vdW-DF3-opt2 run on zero-dimensional perovskite PbCs4Br6 in R-3c, No. 167 finished: calculated bandgap = 3.74 eV [measured: optical gap 3.6 eV (powder, 295 K, diffuse reflectance)]
LC-ωPBE run on Zn2CaN2 in P-3m1, No. 164, structure relaxed at the r²SCAN level finished: calculated bandgap = 6.89 eV [measured: band gap 1.9 eV (crystalline Zn2CaN2, powder, 300 K, optical absorption)]
PBEsol run on hexagonal LaBr3 finished: calculated bandgap = 3.16 eV [measured: band gap 5.9 eV]
HSE06 run on Ca10Ge16B6O51 in Pba2, on the r2SCAN structure finished: calculated bandgap = 4.95 eV
PBE run on Ga2Na2GeS6 in Fdd2, No. 43 finished: calculated bandgap = 2.58 eV [measured: band gap 3.1 eV]
mTASK run on AgTe in Pnma, on the r2SCAN+rVV10 structure finished: calculated bandgap = 0.75 eV [measured: band gap 0.73 eV (orthorhombic)]
HSE06 run on BaGa2Ge2O8 in P21/c finished: calculated bandgap = 5.33 eV
PBE0 run on In2CdS4 in Fd-3m, No. 227 finished: calculated bandgap = 2.91 eV [measured: band gap 2.3 eV (thiospinel, powder, UV-vis/NIR diffuse reflectance)]
vdW-DF2 run on Hg3Bi2S2Cl8 in C2/m, No. 12 finished: calculated bandgap = 2.39 eV [measured: band gap 3.26 eV (optical measurement)]
G₀W₀@HSE06 run on monoclinic HfO2, structure relaxed at the r²SCAN level finished: calculated bandgap = 6.60 eV [measured: band gap 6.0 eV (monoclinic, approximate)]
r2SCANh run on GdB6 in Pm-3m, No. 221 finished: calculated bandgap = 0.00 eV
SCAN run on tetragonal WBaO4 finished: calculated bandgap = 5.29 eV